DFT (r2SCAN) run on HfZrWC [No. 187], cell parameters taken from HfTiWC finished: electronic density of states near the Fermi level (within about 0.2 eV) = 0.751 states/eV per atom
DFT-LDA run on hexagonal-diamond Ge [No. 194], +2.4% biaxial strain parallel to (0001) finished: E_strain = 13.37 meV atom⁻¹, average in-plane stress (σxx + σyy)/2 (tensile > 0) = 3.933 GPa
RPBE run on KTlAl2Cl8 [No. 65] finished: theoretical minimum vertical band gap = 3.483 eV
DFT (PBE) run on Cr2CGe MAX phase [P63/mmc] finished: volumetric mass density = 6.989 g/cm³, average nearest-neighbor distance = 2.136 Å, unit cell dimension a = 2.934 Å, c = 12.03 Å, mean bond length between the Cr site and its 3 nearest neighbours = 1.979 Å [observed: density = 6.88 g/cm³ (theoretical density from lattice parameters), a = 2.95, c = 12.08 Å (MAX phase)]
DFT (PBEsol) run on Fe4Pd [No. 69] finished: formation energy per atom = 0.1 eV atom⁻¹
r2SCAN+rVV10 run on LuCuF2Cl2 [P4mm] finished: atomic volume = 17 Å³/atom
SevenNet-l3i5 (machine-learned potential) run on Na2MnCl4 [No. 55], uniaxial strain ε = +1.5% along [001] finished: E_strain = 0.554 meV atom⁻¹, uniaxial stress (+ tensile, − compressive) = 0.505 GPa
DFT (PBEsol) run on InTe [No. 140] finished: K0 = 26 GPa [observed: bulk modulus = 28.7 GPa (high-pressure diffraction)]
revPBE run on P2MnFeO6 [No. 160] finished: largest single-site spin moment (m_max) = 4.029 μ_B
PET-OMat-S (machine-learned potential) run on CdHgSn2S4 [No. 156] (remark: doubtful: it relaxed to a cell whose proportions differ from the given one's by over 8%) finished: formation energy per atom = -0.3 eV atom⁻¹
DFT (PBE) run on SnZrN2 [No. 46] (remark: doubtful: it includes the strain energy of another functional's geometry) finished: formation energy per atom = -0.7 eV atom⁻¹
DFT (PBE) run on HgZnTe2 [No. 156], P3m1-ordered, unlike-pair fraction 17% finished: atomic volume = 33 Å³/atom
PET-OMat-S (machine-learned potential) run on In2NP [No. 156] finished: formation energy per atom = 0.1 eV atom⁻¹
DFT (PBEsol) run on CuMnO2 [No. 12], uniaxial strain ε = +0.75% along [010] (remark: doubtful) finished: electronic density of states near the Fermi level (within about 0.2 eV) = 0.112 states/eV per atom, degree of spin polarisation around EF = 62.97 %, uniaxial stress (+ tensile, − compressive) = 1.290 GPa
DFT (PBE) run on NbV2Si6 [No. 12] finished: mean bond length between the V site and its 10 nearest neighbours = 2.601 Å
PBE+D3(BJ) run on Sc2Te3 [No. 166] finished: formation energy per atom = -1.2 eV atom⁻¹